Crystal	Symmetry	System	experiment	Functional	Remark	Result
monoclinic InGa6As4Sb3	Cm, No. 8	-	-	MACE-MPA-0 (machine-learned potential)	-	volume 27.1 Å³/atom
rhombohedral InBiS2	R3m, No. 160	-	-	PET-OMAD-S (machine-learned potential)	-	formation energy -0.36 eV/atom
monoclinic Ge2BiSbTe5	Cm, No. 8	-	-	r2SCAN	-	lowest optical phonon at the zone centre (negative if imaginary) -63.76 cm⁻¹
rhombohedral Pb3MgSnS5	R3m, No. 160	-	-	PBEsol	-	elastic constant C44 47.29 GPa; Poisson's ratio (Hill average) 0.284; longitudinal speed of sound in a polycrystal 4.024 km/s; transverse speed of sound in a polycrystal 2.211 km/s; elastic Debye temperature 255.6 K
tetragonal Fe2CoPtNi2	P4mm, No. 99	-	-	r2SCAN+rVV10	-	density of states within about 0.2 eV of the Fermi level 0.766 states/eV per atom; spin polarisation near the Fermi level -61.93 %; largest spin moment on one atom 3.033 μB
cubic MnSn	P2_13, No. 198	-	-	LDA	-	net magnetic moment 1.60 μB/atom
trigonal GeBi4Te7	P-3m1, No. 164	-2% biaxial strain in the (0001) plane	unstrained GeBi4Te7 (P-3m1): band gap = 0.21 eV (powder, temperature dependence of resistivity in the intrinsic region)	HLE17	-	computed smallest direct gap 1.125 eV
tetragonal MgAg2Se4	I4_1/a, No. 88	-	-	r2SCAN	-	volume 22.5 Å³/atom
orthorhombic TiTaNi2Al4	Pmm2, No. 25	-	-	PBEsol	-	lowest optical phonon at the zone centre (negative if imaginary) 59.58 cm⁻¹
rhombohedral Sc2Co3Ga	R-3m, No. 166	at 2.5 GPa	-	optPBE-vdW	-	volume 14.0 Å³/atom
trigonal MgCd4Hg3Se8	P3m1, No. 156	-	-	LDA	-	computed band gap 0.00 eV
monoclinic Na2TiCrSe4	P2/m, No. 10	-	-	PBEsol	-	volume 20.6 Å³/atom
monoclinic HfZr2S2Se2Te2	Cm, No. 8	-1.2% biaxial strain in the (001) plane	-	rVV10	-	lowest optical phonon at the zone centre (negative if imaginary) 48.17 cm⁻¹
monoclinic Sr2ZnAl3	Cm, No. 8	-	-	PBEsol	-	lattice constant a 10.99 Å; lattice constant b 4.683 Å; lattice constant c 7.784 Å; density 3.732 g/cm³; mean distance to the nearest neighbour 2.882 Å; β of the conventional cell 134.4 °
cubic LiScIrAs	F-43m, No. 216	-	-	r2SCAN	-	formation energy -0.86 eV/atom
tetragonal La2RhCuC	P4/mmm, No. 123	-	-	PBEsol	-	bulk modulus 98 GPa
TiSnTe6	Pm	-	-	OFR2	-	density of states within about 0.2 eV of the Fermi level 0.520 states/eV per atom
rhombohedral Mg2Cu3Bi	R-3m, No. 166	-	-	PBEsol	-	density of states within about 0.2 eV of the Fermi level 0.313 states/eV per atom; shear modulus (Hill average) 26.65 GPa; Young's modulus (Hill average) 70.48 GPa; elastic constant C11 135.7 GPa; elastic constant C12 61.75 GPa; elastic constant C13 51.89 GPa
tetragonal Au6TaNbS8	P-4m2, No. 115	-	-	r2SCAN-L	-	computed band gap 0.58 eV
orthorhombic CdHgZnTe3	Pmm2, No. 25	-	-	PBEsol0	-	computed band gap 1.63 eV
orthorhombic MgHgTe2	Pmn2_1, No. 31	-	-	PBEsol	-	volume 31.2 Å³/atom
In2GaBSb2P2	Pmm2	-	-	PBEsol+D3	-	density of states within about 0.4 eV of the Fermi level 0.140 states/eV per atom
tetragonal GaB2As2Sb	I-4m2, No. 119	-	-	PET-OMAD-S (machine-learned potential)	-	bulk modulus 94 GPa
trigonal Sc2CH2	P-3m1, No. 164	-0.5% biaxial strain in the (0001) plane	-	r2SCAN	-	strain normal to the (0001) plane 0.284 %
monoclinic LiNb3O8	C2/c, No. 15	-	-	r2SCAN+D3(BJ)	-	mean electron effective mass 1.56 m_e
cubic MnCoNiMg	F-43m, No. 216	-	-	r2SCAN+rVV10	-	density of states within about 0.2 eV of the Fermi level 0.739 states/eV per atom; mean Fermi velocity 2.470 10⁵ m/s; spin polarisation near the Fermi level -30.12 %; largest spin moment on one atom 3.401 μB
orthorhombic Zr4Nb4AlGa3	Amm2, No. 38	-	-	r2SCAN	-	density of states within about 0.4 eV of the Fermi level 0.752 states/eV per atom; highest zone-centre vibration of the computed cell 336.8 cm⁻¹
orthorhombic PtPd3	Pmm2, No. 25	-	-	HSE06	doubtful	formation energy 0.00 eV/atom
beta-SeO2	-	-	SeO2 (P42/mbc): volume = 14.75 Å³/atom (286 K, diffraction)	optB88-vdW	-	volume 14.3 Å³/atom
tetragonal GeSiS4	I-4, No. 82	-	-	TASK	-	hole mass (harmonic mean over directions) 1.290 m_e
cubic PtCu2	Fm-3m, No. 225	-	-	EAM (force field)	-	volume 14.5 Å³/atom
Ni6GeSi2	P-6	-	-	rSCAN	doubtful: it relaxed to a cell whose proportions differ from the given one's by over 8%	density of states within about 0.2 eV of the Fermi level 0.260 states/eV per atom